Q: What does HSE06 hybrid DFT give for the neodymium molybdenum oxide Nd2Mo4O15 (P-1)?
A: The volume per atom is 15.6 Å³/atom.
Experiment gives it a volume of 15.33 Å³/atom (293 K, diffraction).

Q: What does r2SCAN+rVV10 give for Tl2BeCl4 (P21/m)?
A: The volume per atom is 26.0 Å³/atom.

Q: What does BSE on r2SCAN give for gold cyanide (P6mm)?
A: The carbon K-edge XANES linear dichroic signal is 14.50 Mb and the Bethe-Salpeter exciton binding energy E_b of the first C 1s absorption peak is 1.0 eV.

Task: estimate the r2SCAN meta-GGA result for silver thiophosphate (Pmn21).
Answer: volume per atom 21.5 Å³/atom
As measured, it has a volume of 21.32 Å³/atom (diffraction).

Q: What does GGA-PBEsol give for the (11-24) surface of La2In (P63/mmc)?
A: The WF is 3.11 eV.

Q: What does r2SCAN+rVV10 give for Bi3SbS6 (P21/m)?
A: The magnetization M is 0.00 μB/atom.

Q: What does HSE06 hybrid DFT give for the strontium gallium phosphide SrGa2P2 (R-3m)?
A: The theoretical energy band gap is 0.61 eV.

Task: estimate the r2SCAN+rVV10 result for the copper mercury gallium telluride CuHg2GaTe4 (I-42m).
Answer: magnetization M 0.00 μB/atom